{"compound": "tetragonal HfTa₂Ge₂", "space_group": "#127", "system": "-1% [110] uniaxial strain", "method": "r2SCAN", "a [angstrom]": 6.921, "length of lattice vector c [angstrom]": 3.550, "volumetric mass density [g cm⁻³]": 13.39, "average nearest-neighbor distance ⟨dNN⟩ [angstrom]": 2.628, "shortest bond length from Ta to its first coordination sphere [angstrom]": 2.644, "distance from Ta to its farthest first-shell neighbor [angstrom]": 2.740}
{"compound": "monoclinic Li₂CdTe₂", "space_group": "#11", "system": "at 1.5 GPa", "method": "PBEsol", "me* [m₀]": 0.35}
{"compound": "tetragonal Ni₄Ru₅Cu", "space_group": "#123", "method": "MACE-MPA-0 (machine-learned potential)", "remark": "without LO-TO splitting", "highest optical phonon frequency at Γ [cm-1]": 220}
{"compound": "Ga5AlSb4As2", "space_group": "Cm", "method": "PET-OMat-S (machine-learned potential)", "lowest optical phonon frequency at Γ (imaginary shown as negative) [cm-1]": 42.78}
{"compound": "orthorhombic HfNb₆C₂N₅", "space_group": "#44", "method": "TM", "formation energy per atom [eV/atom]": -1.10}
{"compound": "rock-salt CdTe", "space_group": "Fm-3m", "system": "+1.6% uniaxial strain along [001]", "observed": "unstrained CdTe (F-43m): volume = 34.01 Å³/atom (diffraction)", "method": "rMS-RPBEl", "mean atomic volume [Å^3/atom]": 28.3}
{"compound": "orthorhombic TlPbIBr₂", "space_group": "#36", "system": "keeping the CsPbIBr₂ lattice", "method": "PBE0", "calculated min. direct gap [eV]": 4.139}
{"compound": "Fe2Pd3Ni3", "space_group": "Pm", "system": "+0.75% biaxial strain in the (001) plane", "method": "PBEsol", "distance from Fe to its farthest first-shell neighbor [angstrom]": 2.691, "strain perpendicular to the (001) plane [%]": -0.529}